Calculated properties

rock-salt ThN (Fm-3m), (001) surface, 7.7 Å film
functional: r2SCAN meta-GGA
surface energy γ: 1.30 J/m²

YZn2Zr (Fm-3m)
functional: r2SCAN meta-GGA
E_f: -0.28 eV/atom

ordered Mg0.125Zn0.875Se0.25Te0.75 (Cm), Cu_Zn center (site 6 of 7), 1 of 14 replaced
functional: HSE06 hybrid DFT
calculated widest DOS gap near the Fermi level E_F: 1.905 eV
calculated energy gap between occupied and unoccupied states: 0.000 eV

In5Sr (F-43m), neutral V_Sr center, 24 atoms/cell
functional: r2SCAN+rVV10
remark: doubtful
near-Fermi-level density of states (DOS, window half-width ≈ 0.4 eV): 0.466 states/eV per atom

ordered CdS0.5Se0.5 (P3m1), (11-20) slab, 8.4-Å-thick slab
functional: DFT (PBEsol)
E_vac − E_CBM: 4.28 eV

Al4Co2Ir (R-3m), (0001) slab, 12.9-Å-thick slab
functional: DFT (PBEsol)
electron work function: 4.54 eV

TaTi (Cmmm)
functional: SevenNet-0 (machine-learned potential)
V/N: 17.7 Å³/atom

Te2V3 (I4/mmm), neutral Vac_Te center, 25 atoms/cell
functional: vdW-DF2
near-Fermi-level density of states (DOS, window half-width ≈ 0.4 eV): 0.778 states/eV per atom

MnTiV2 (Immm)
functional: DFT-LDA
calculated bandgap: 0.00 eV

N2ScY (C2), neutral V_Sc center (site 3 of 3), 36 atoms/cell
functional: r2SCAN meta-GGA
remark: doubtful: the moment doesn't fit the electron count, so bands are partly filled on this k-mesh
calculated widest DOS gap near the Fermi level E_F: 0.729 eV
calculated energy gap between occupied and unoccupied states: 0.000 eV

Br4Cl2ReTl2 (C2/m), (110) slab, 23.0-Å-thick slab
functional: DFT (PBEsol)
remark: not the ground state
E_vac − E_CBM: 5.04 eV

ScGeBiTe4 (R3m), sheet, 1 layer
functional: HSE06 hybrid DFT
calculated lowest direct bandgap: 1.292 eV

Br6Rb2Re (Fm-3m)
functional: LDA (VWN)
remark: not the ground state
net magnetization: 0.33 μ_B/atom

ordered Sc4Sn0.5Ge1.5N (Amm2)
functional: HSE06 hybrid DFT
remark: doubtful: it includes the strain energy of another functional's geometry
alloy formation enthalpy from the I4/mmm parent compounds Sc4Sn2N and Sc4Ge2N: 12.31 meV per atom

Ca4IrO6 (R-3c)
functional: r2SCAN meta-GGA
highest spin moment of any atom: 0.604 μ_B
measured: ordered moment = 0.42 μB (for Ir, 4 K, neutron powder diffraction)

ordered Hg0.75Zn0.25Se0.5Te0.5 (R3m), neutral V_Zn center, 32-atom supercell, referenced to the pure elements
functional: SevenNet-0+D3(BJ) (machine-learned potential)
ΔE_f: 1.09 eV